DFT results

Ir2Sm2Ge (space group Immm) was studied in r2SCAN, where its ΔEf equals -0.86 eV atom⁻¹.
A neutral Cu vacancy in CuBe2GaTe4 (space group I-42m) was studied in r2SCAN, where its vacancy-induced Δμ_tot equals 0.00 μB.
RaSr(O2)2 (space group C2/m) was studied in HSE06, where its calculated electronic band gap equals 4.52 eV.
Within the study of a defect (r²SCAN+rVV10, against HSE06's band edges), a B dopant on a C site in C6O2F4 (space group P2_1/c) is found to have a dopant E_form (mid-gap Fermi level) of 2.07 eV.
Within DD-RSH-CAM with spin-orbit coupling, Al2InP3 (space group Cc) is found to have a calculated electronic band gap of 2.44 eV.
Within r2SCAN, InCd6Li12 (space group R-3) is found to have a B0 of 29 GPa.
The (10-14) surface of CaGaSn (space group P63/mmc) was studied in r2SCAN, where its surface energy per unit area equals 0.66 J/m2.
A vanadium dopant on a Zr site in Zr7O11N2 (space group P1) was studied in the study of a defect in HSE06 (with r²SCAN's lattice and size correction), where its depth of the defect donor level from the conduction band edge (HSE06 hybrid functional) equals 3.84 eV, its EA − E_VBM of the defect (HSE06) equals 1.42 eV and its HSE06 ionization energy of the deepest defect level, measured from the nearer band edge equals 1.42 eV.
Within HSEsol, SnZn7Mg24Te32 (space group P-43m) is found to have a volume of 32.2 Å³ per atom.
Sn9HfO20 (space group C2/m) was studied in derived from HSE06, and from the study of doping limits (r²SCAN, against HSE06's band edges), where its energy span from the hole-doping limit to the electron-doping limit equals 4.49 eV.
Ru2Mg3La3(100) (space group C2/m) was studied in r2SCAN (remark: on the Mg side of (100), O next to La and Mg, H to La and Ru), where its r2SCAN dissociative adsorption energy of H2O (adjacent fragments) equals -2.63 eV.
Within r²SCAN+rVV10, Ga2Co2Ge(0001) (space group P-3m1) (no spin) is found to have a surface energy per unit area of 1.89 J/m2.
Within r²SCAN+rVV10, Zn4Co (space group I4/m) is found to have a D_calc of 8.32 g/cc, an energy relative to the most stable decomposition products of 39 meV atom⁻¹, a cohesive energy Ec of 2.37 eV atom⁻¹ and a density of states at the Fermi energy of 0.13 per eV per atom.
Within r²SCAN+rVV10, SrGa3Ge (space group I4mm) is found to have a modulus of elasticity in shear of 24 GPa and a Young's modulus E of 64 GPa.
Within vdW-DF-cx, InAsTe3 (space group R3m) is found to have an E_exfol of 26.0 meV/Å².
X1-Sm2SiO5 was studied in HSE06 (remark: 4f levels left out), where its calculated electronic band gap equals 6.53 eV.
Within r²SCAN+rVV10, Mo2SeS3 (space group P2_1/m) is found to have a calculated electronic band gap of 0.93 eV. Experimentally, Mo2SeS3 (alloy, P63/mmc) has an optical gap of 1.79 eV (1 layer, photoluminescence).
Bi2Sr2Te5 (space group P-3m1) was studied in r2SCAN, where its D_calc equals 6.13 g/cc, its energy relative to the most stable decomposition products equals 36 meV atom⁻¹ and its cohesive energy Ec equals 3.19 eV atom⁻¹.
Within r²SCAN, from the elastic constants, MgCeN2 (space group R-3m) is found to have a longitudinal sound velocity vl (polycrystalline average) of 6.15 km s⁻¹, a polycrystalline transverse sound velocity of 3.22 km s⁻¹ and an elastic Debye temperature of 437 K.
pyrochlore Lu2Ge2O7 (space group Fd-3m) was studied in HSE06, where its calculated electronic band gap equals 5.39 eV.
orthorhombic CrHoO3 was studied in r²SCAN+U (remark: 4f moments left out), where its total magnetic moment per atom equals 0.00 μB per atom.
WLuN2 (space group P6_3/mmc) was studied in HSE06, where its calculated electronic band gap equals 0.00 eV.
Within the study of adsorption in HSE06 (starting from r²SCAN's structures), Mo7Ti(001) (space group P4/mmm) (remark: on one of two sides that nearly tie) is found to have an E_ads(H) from HSE06 of -1.02 eV.
InPt2Mg3 (space group Fd-3m) was studied in r2SCAN, where its B0 equals 94 GPa.
Ga15CoSi16O48 (space group P31m) was studied in PBE0, where its D_calc equals 4.21 g/cc and its energy relative to the most stable decomposition products equals 83 meV atom⁻¹.
ZrGe (space group Cmcm) was studied in r2SCAN, where its modulus of elasticity in shear equals 72 GPa and its Young's modulus E equals 182 GPa.
Nb3SbTe3 (space group P6_3/m) was studied in r²SCAN+rVV10, where its ΔEf equals -0.50 eV atom⁻¹.
Within r2SCAN, SnHf3O8 (space group P-1) is found to have a modulus of elasticity in shear of 84 GPa and a Young's modulus E of 221 GPa.
The (100) surface of Y5Pt2 (space group C2/c) was studied in r2SCAN, where its surface energy per unit area equals 1.12 J/m2.
Within r²SCAN0, Mg31TiO32 (space group Pm-3m) is found to have a ΔEf of -3.00 eV atom⁻¹.
In5Se8 (space group F-43m) was studied in r²SCAN+rVV10, where its B0 equals 45 GPa.
Within r2SCAN, SnZnCs2Te4 (space group I-42m) is found to have a modulus of elasticity in shear of 10 GPa and a Young's modulus E of 24 GPa.